SevenNet-0 (machine-learned potential) predicts that GdScO₃ [P3m1, No. 156] has a ΔHf of -3.4 eV per atom.
PBE gives a two-dimensional crystal of Ge₂PBr (uniaxial strain of +1.2% parallel to the shortest primitive vector) an in-plane strain perpendicular to the loading direction of -0.382 %.
PET-MAD-S 1.6 (machine-learned potential) predicts that LaNi₂Si₂ [I4/mmm, No. 139] has a lowest ω_opt(Γ) (< 0 if imaginary) of 132.2 cm-1.
PBE gives Dy₄Ni₃Ge₇P [Pmm2, No. 25] an a of 4.088 Å, a unit cell dimension b of 4.133 Å and a c-axis lattice parameter of 16.31 Å.
PET-OMAD-S+D3(BJ) (machine-learned potential) predicts that 6H-CdI2 [P-3m1] (+3% biaxial strain in the (0001) plane, other dimensions held) (remark: without LO-TO splitting) has a top zone-centre optical mode of 140 cm-1.
PBE gives fluorite MgF2 [Fm-3m] (-2% uniaxial strain along [110]) a volumetric mass density of 3.345 g/cm³, an average distance from each atom to its closest neighbor of 2.131 Å, a shortest F–neighbor distance in the first coordination shell of 2.131 Å, a maximum distance from F to its first-shell neighbors of 2.185 Å and a mean lateral strain ε_lat of 0.959 %. Measurements on unstrained MgF2 (P42/mnm) find a density of 3.148 g/cm³ (theoretical density).
PBEsol+D3 gives CdHgSSe [P3m1, No. 156] (remark: without LO-TO splitting) a top zone-centre optical mode of 283 cm-1.
LDA predicts that Sn₈SiC [Imm2, No. 44] has a N(E) within ~0.2 eV of EF of 0.202 states/eV per atom, a G_VRH of 29.05 GPa, a Hill Young's modulus EH of 74.60 GPa, a Poisson's ratio (Voigt–Reuss–Hill average) of 0.284, a theoretical Vickers hardness (Hv, empirical model) of 4.386 GPa and a longitudinal sound speed in the polycrystalline material of 4.011 km s⁻¹.
PBE+D3(BJ) gives CdHgCl2Br2 [P21/m] (+0.8% uniaxial strain along [010]) (remark: doubtful) a hole eff. mass (directional harmonic avg.) of 1.209 mₑ.
PBEsol gives Pd₂PtNiSi₄ [Pm, No. 6] a cell volume per atom of 14 A^3/atom.
PBE predicts that B2 TiCo [Pm-3m, No. 221] (remark: without LO-TO splitting) has a top zone-centre optical mode of 229 cm-1.
PBEsol gives a two-dimensional crystal of AlSb (in-plane uniaxial ε = +0.75%, ⊥ shortest lattice translation) an average distance from each atom to its closest neighbor of 2.789 Å, a separation of the outermost nuclei along the surface normal of 5.935 Å, a shortest Al–neighbor distance in the first coordination shell of 2.768 Å, a maximum distance from Al to its first-shell neighbors of 2.811 Å and an in-plane strain perpendicular to the loading direction of -0.963 %.
HSE06@PBE predicts that ordered W₀.₂₅Mo₀.₇₅O₃ [Pm, No. 6] (ε_[100] = -0.75%, uniaxial) has a computed Eg of 2.8 eV.
AM05 predicts that CuAu-type NiPt (remark: doubtful) has a highest spin moment of any atom of 0.589 Bohr magnetons. As measured, Ni0.5Pt0.5 (alloy, Fm-3m) has an ordered moment of 0.28 μB (for Ni, magnetic diffuse neutron scattering).
r2SCAN gives ZrWSn₂Se₄S₄ [C2/m, No. 12] a shortest Zr–neighbor distance in the first coordination shell of 2.586 Å and a maximum distance from Zr to its first-shell neighbors of 2.705 Å.
PBEsol predicts that Hf₂TiN₃ [I4/mmm, No. 139] has a ΔHf of -2.0 eV per atom.
vdW-DF-cx predicts that CaAl2S4 [Fd-3m] (remark: without LO-TO splitting) has a top zone-centre optical mode of 404 cm-1.
PBEsol predicts that AuCu2I3 [P3m1] has a computed minimum direct energy gap of 0.505 eV.
LDA predicts that Ni₅Al₃ [Cmmm, No. 65] (remark: doubtful: the k-mesh, or the interpolation on it, may be too coarse) has a N(E) within ~0.2 eV of EF of 0.455 states/eV per atom.
rev-vdW-DF2 predicts that InPO₃ [R3m, No. 160] (ε_[11-20] = -0.75%, uniaxial) has a c-axis lattice parameter of 6.811 Å, a volumetric mass density of 5.420 g/cm³, an average distance from each atom to its closest neighbor of 1.684 Å, a shortest P–neighbor distance in the first coordination shell of 1.543 Å, a maximum distance from P to its first-shell neighbors of 1.544 Å and a mean lateral strain ε_lat of 0.178 %.
PBEsol+D3(BJ) gives CaSnBi₂ [P4/mmm, No. 123] a N(E) within ~0.2 eV of EF of 0.554 states/eV per atom.
SevenNet-0 (machine-learned potential) gives PtNiAl₃ [P3m1, No. 156] a ΔHf of -0.8 eV per atom.
PET-OMat-S (machine-learned potential) predicts that Sn₃N₄ [I-43d, No. 220] has an incompressibility of 90 GPa. Experimentally, Sn3N4 (γ, spinel, Fd-3m) has a bulk modulus of 149 GPa (equation of state).
PBEsol predicts that Ti₂V₂Si₃Ge [Pm, No. 6] has a cell volume per atom of 14 A^3/atom.